{"formula": "hexagonal ordered Ge0.75Si0.25(10-10) surface", "sg": "P6_3mc", "case": "d_slab = 13.9 Å, hydrogen termination", "xc": "HSE06@PBE", "calculated direct band gap [eV]": 1.223}
{"formula": "orthorhombic ordered W0.5Mo0.5O3", "sg": "Amm2", "xc": "HSE06@PBE", "calculated direct band gap [eV]": 2.515}
{"formula": "rhombohedral TiZr2S3Se3", "sg": "R3", "xc": "vdW-DF-cx", "remark": "doubtful: the gap is so narrow that the bands may be crossed or inverted", "calculated direct band gap [eV]": 0.633}
{"formula": "tetragonal SnPbTe2(1 1 0) surface", "sg": "P4/mmm", "case": "9.7-Å-thick slab", "xc": "PW91", "calculated direct band gap [eV]": 0.377}
{"formula": "trigonal Ga3In2AlAs6(10-10) surface", "sg": "P31m", "case": "6.1-Å-thick slab", "xc": "RPBE", "calculated direct band gap [eV]": 1.311}
{"formula": "Ge-III", "xc": "HSE06@PBE", "calculated direct band gap [eV]": 0.652}
{"formula": "rock-salt BaO(0 0 1) surface", "case": "8.2-Å-thick slab", "xc": "HSE06@PBE", "calculated direct band gap [eV]": 3.338, "experimental value": "bulk BaO (NaCl type, Fm-3m): smallest direct gap 3.98 eV (single crystal, 2 K, direct gap at X point)"}
{"formula": "tetragonal CdCaF4(1 0 1) surface", "sg": "P4/mmm", "case": "6.4-Å-thick slab", "xc": "PBE0@PBE", "calculated direct band gap [eV]": 7.128}
{"formula": "Mo2SSe2Te", "sg": "P21/m", "case": "sheet, 2 layers", "xc": "HSE06@PBE", "calculated direct band gap [eV]": 1.873}
{"formula": "tetragonal Bi2O2Se", "sg": "I4/mmm", "xc": "DFT (PBEsol)", "calculated direct band gap [eV]": 1.437}
{"formula": "trigonal Cd2SrAs2(10-11) surface", "sg": "P-3m1", "case": "6.8-Å-thick slab", "xc": "HSE06@PBE", "calculated direct band gap [eV]": 1.384}
{"formula": "NaYS2", "sg": "R-3m", "case": "(11-20) surface, 3.9 Å film", "xc": "HSE06@PBE", "calculated direct band gap [eV]": 4.170}
{"formula": "orthorhombic AuRbS(1 0 0) surface", "sg": "Cmcm", "case": "16.5-Å-thick slab", "xc": "hybrid DFT (HSE06)", "calculated direct band gap [eV]": 2.860}
{"formula": "cubic Ag2O", "sg": "Pn-3m", "xc": "HSE06+D3(BJ)", "calculated direct band gap [eV]": 1.202, "experimental value": "band gap 1.2 eV"}
{"formula": "zinc-blende AlP(1 1 0) surface", "sg": "F-43m", "case": "11.7-Å-thick slab", "xc": "HSE06@PBE", "calculated direct band gap [eV]": 2.493, "experimental value": "bulk AlP (F-43m): smallest direct gap 3.62 eV"}
{"formula": "orthorhombic AlGaInAs3(0 1 0) surface", "sg": "Imm2", "case": "8.2-Å-thick slab", "xc": "WC", "calculated direct band gap [eV]": 1.272}
{"formula": "trigonal ordered In0.5Ga0.5P(11-20) surface", "sg": "P3m1", "case": "6.1-Å-thick slab", "xc": "HSE06@PBE", "calculated direct band gap [eV]": 2.107, "experimental value": "bulk In0.5Ga0.5P (alloy, F-43m): band gap 1.92 eV (298 K, totally disordered alloy, near 1:1 Ga:In)"}
{"formula": "SnSi3", "sg": "R3m", "case": "(11-20) surface, 8.1 Å film, hydrogen-capped", "xc": "HSEsol", "calculated direct band gap [eV]": 1.716}
{"formula": "monoclinic ordered Hf0.8Zr0.2Se2", "sg": "C2/m", "case": "2D sheet, 2-layer stack", "xc": "vdW-DF-C09", "calculated direct band gap [eV]": 0.556}
{"formula": "monoclinic HfS3", "sg": "P2_1/m", "case": "2D sheet, 2-layer stack", "xc": "HSE06@PBE", "calculated direct band gap [eV]": 2.067, "experimental value": "HfS3 (monoclinic ZrSe3-type, P21/m): smallest direct gap 2.3 eV (nanostructure, UV-vis-NIR absorption)"}
{"formula": "GaN(10-10) surface", "case": "11.0-Å-thick slab", "xc": "GLLB-SC", "calculated direct band gap [eV]": 3.073, "experimental value": "bulk GaN (hexagonal, P63mc): band gap 3.44 eV (298 K)"}
{"formula": "monoclinic Sn2GeSSe5", "sg": "Cm", "xc": "r2SCAN+D3(BJ)", "calculated direct band gap [eV]": 0.788}
{"formula": "cubic AlN(1 1 0) surface", "sg": "F-43m", "case": "12.4-Å-thick slab", "xc": "PBE0@PBE", "calculated direct band gap [eV]": 5.011, "experimental value": "AlN (F-43m): smallest direct gap 5.93 eV (film, spectroscopic ellipsometry)"}
{"formula": "InSb(1 1 0) surface", "case": "11.7-Å-thick slab", "xc": "DFT (PBE)", "calculated direct band gap [eV]": 0.502, "experimental value": "bulk InSb (sphalerite, F-43m): band gap 0.18 eV (at Γ)"}